DFT results

| compound | space group | theory | mean sound velocity (Debye average) [km s⁻¹] | longitudinal sound velocity along the fastest direction [km s⁻¹] | minimum sound velocity over all directions [km s⁻¹] | polycrystalline acoustic impedance [MRayl] | minimum lattice thermal conductivity at room temperature (Cahill model) [W/m-K] | measured |
|---|---|---|---|---|---|---|---|---|
| PtSiS | P2$_{1}$3, cubic | r2SCAN | 3.61 | 6.14 | 2.95 | 49.4 | 0.93 | - |
| CuRhO$_{2}$ | P6$_{3}$/mmc, hexagonal | r2SCAN+U | 2.83 | 7.65 | 1.81 | 41.2 | 1.02 | - |
| Pt$_{2}$TiO$_{6}$ | P4$_{2}$/mnm, tetragonal | r2SCAN+U | 3.29 | 7.34 | 1.36 | 58.1 | 1.18 | - |
| takedaite (tricalcium diborate) | - | r2SCAN | 3.81 | 8.56 | 2.67 | 21.5 | 1.23 | - |
| zirconium orthosilicate | I4$_{1}$/amd, tetragonal | r2SCAN | 5.28 | 10.17 | 3.26 | 41.3 | 1.48 | mean speed of sound 5.351 km/s (measured elastic constants) |
| Cu$_{7}$MgGe$_{8}$O$_{24}$ | P2/m, monoclinic | r2SCAN | 2.37 | 8.14 | 1.30 | 20.5 | 0.88 | - |
| Na$_{2}$AgCu$_{3}$O$_{6}$ | C2/m, monoclinic | r2SCAN+U | 2.34 | 7.73 | 1.58 | 23.5 | 0.90 | - |
| zinc-blende beryllia | - | r2SCAN | 8.00 | 13.08 | 5.81 | 36.4 | 1.95 | - |